Computed values

[r2SCAN+rVV10] RbTaSe3 (Cmc21): volume = 28 Å³ per atom
[r2SCAN+U] alpha-quartz-type FePO₄ (P3₁21): volume = 14 Å³ per atom; vs experiment: volume 13.94 Å³/atom (diffraction)
[r2SCAN meta-GGA] TiNbBe₄ (F4̄3m): volume = 11 Å³ per atom
[r2SCAN meta-GGA] AcCuNb₂O₇ (P2/m): volume = 15 Å³ per atom
[r2SCAN meta-GGA] LiMgGaF₆ (P4₂nm): volume = 10 Å³ per atom
[r2SCAN meta-GGA] RbSn (C2/c): volume = 44 Å³ per atom; vs experiment: RbSn (I41/acd): volume 41.50 Å³/atom (295 K, diffraction)
[HSEsol] K₃HgCd₂Sb₃ (P6̄2m): volume = 34 Å³ per atom
[r2SCAN meta-GGA] TiRh (Cmmm): volume = 15 Å³ per atom; vs experiment: TiRh (P4/mmm): volume 14.95 Å³/atom (diffraction)
[r2SCAN+rVV10] TlI (P6₃/mmc): volume = 42 Å³ per atom; vs experiment: TlI (Pm-3m): volume 36.99 Å³/atom (diffraction)
[r2SCAN+U] FeRe2O8 (P-1): volume = 31 Å³ per atom
[r2SCAN meta-GGA] YCoSi₃ (Cmcm): volume = 16 Å³ per atom
[r2SCAN meta-GGA] MnInSn (P4/nmm): volume = 22 Å³ per atom
[DFT (PBE)] orthorhombic NdCoO₃: volume = 11 Å³ per atom; vs experiment: NdCoO3 (Pm-3m): volume 10.72 Å³/atom (diffraction)
[r2SCAN+rVV10] Li₂CrSe₂ (I4̄2d): volume = 21 Å³ per atom
[r2SCAN meta-GGA] SrTi₂Sb₂O (P4/mmm): volume = 22 Å³ per atom
[r2SCAN meta-GGA] YAgB4S8 (C2): volume = 17 Å³ per atom